First-principles data

PBEsol predicts that In3AlP4 (R-3m) (+1.5% uniaxial strain along [0001]) (remark: doubtful) has a DOS near EF (about ±0.2 eV) of 0.478 states/eV per atom.

r2SCAN predicts that RuTaP (Pnma, #62) has a calculated density of 12.39 g/cm^3, a mean NN distance of 2.447 Å, a unit-cell parameter a of 6.306 Å, a lattice constant b of 3.713 Å, a lattice parameter c of 7.166 Å and a mean bond length between the Ru site and its 12 nearest neighbours of 2.698 Å.

PBEsol predicts that LaSO (Cmce, #64) (-2.4% (010) biaxial strain) has a calculated E_gap of 1.5 eV. In experiments on LaSO (Cmce), the optical gap is 2.56 eV (the onset of absorption within the sulphur pairs, at an unstated temperature, by diffuse reflectance, on a powder).

LDA (VWN) predicts that L12 InAg3 (ε_[110] = +2.4%, uniaxial) has a DOS near EF (about ±0.2 eV) of 0.297 states/eV per atom and a mean Fermi velocity ⟨vF⟩ of 12.04 10⁵ m/s.

PBEsol predicts that PbAlFe14 (Cmmm, #65) has a vL (polycrystal) of 5.543 km s⁻¹, a vt (polycrystal) of 2.925 km s⁻¹ and a Debye temperature ΘD from the average sound velocity of 427.5 K.

HSE06 predicts that OsPbF6 (R-3m, #166) (remark: without LO-TO splitting) has a highest Γ-point phonon frequency of 638 cm^-1.

HSE06 gives SnHf2 (P6_3/mmc, #194) a calculated E_gap of 0.0 eV.

SCAN predicts that rock-salt CdTe (Fm-3m) has a DOS near EF (about ±0.2 eV) of 0.438 states/eV per atom and a mean Fermi velocity ⟨vF⟩ of 5.353 10⁵ m/s.

PET-OMat-S (machine-learned potential) predicts that Cu4AuIr (Pmmm, #47) has a lowest optical-branch frequency at the BZ center (negative for an imaginary mode) of 45.96 cm^-1.

B3LYP gives ZnRb2GeSe4 (P4/nbm, #125) a calculated E_gap of 2.7 eV.

r²SCAN+D3(BJ) predicts that C8H14O4 (P1, #1) (under an applied pressure of 0.5 GPa) (remark: doubtful) has a hole effective mass mh* harmonically averaged over directions of 3.356 m0.

r2SCAN gives Co5PtCu (I4mm) a DOS near EF (about ±0.2 eV) of 0.673 states/eV per atom, a spin polarization around the Fermi energy of -58.11 % and a largest on-site spin moment of 2.058 μ_B.

PBEsol predicts that ZrFeMnGe2 (I-4m2, #119) (under an applied pressure of 1.5 GPa) has a volumetric strain of -0.888 %.

EAM (force field) predicts that WPtNi2Al4 (R3m) (+2.25% uniaxial strain along [11-20], other dimensions held) has an E_strained − E_unstrained of 1.832 meV per atom and a tension-positive uniaxial stress of 1.830 GPa.

MACE-MPA-0 (machine-learned potential) predicts that Cu2SrO2 (I4_1/amd, #141) has a mean atomic volume of 15 Å^3/atom.

GW (G0W0 from r²SCAN) predicts that SnZrLi8O8 (Amm2, #38) has a calculated Eg^dir of 5.877 eV.

PBEsol predicts that PtCsF6 (R-3m, #166) (ε_[1-100] = -3%, uniaxial) has a mean atomic volume of 18 Å^3/atom.

MACE-MPA-0 (machine-learned potential) gives CuThNO (P4/nmm, #129) a mean atomic volume of 13 Å^3/atom.

PBEsol gives LaRbCs2F6 (Fm-3m, #225) (remark: doubtful) a hole effective mass mh* harmonically averaged over directions of 1.746 m0.

WC predicts that InCuPd2 (P4/mmm, #123) (biaxially strained by +2% in the (110) plane, cell otherwise fixed) has a DOS near EF (about ±0.2 eV) of 0.222 states/eV per atom.

PBEsol predicts that Nb2NiAs (P21/m) has a mean atomic volume of 15 Å^3/atom.

r2SCAN predicts that calcium hydride fluoride (P-43m, #215) has a mean atomic volume of 13 Å^3/atom.

LDA predicts that a nanosheet of Ge2S3Se (remark: doubtful: the gap is so narrow that the bands may be crossed or inverted) has a calculated E_gap of 0.0 eV.

OFR2 gives Ni4IrW (F-43m, #216) a DOS near EF (about ±0.2 eV) of 1.064 states/eV per atom.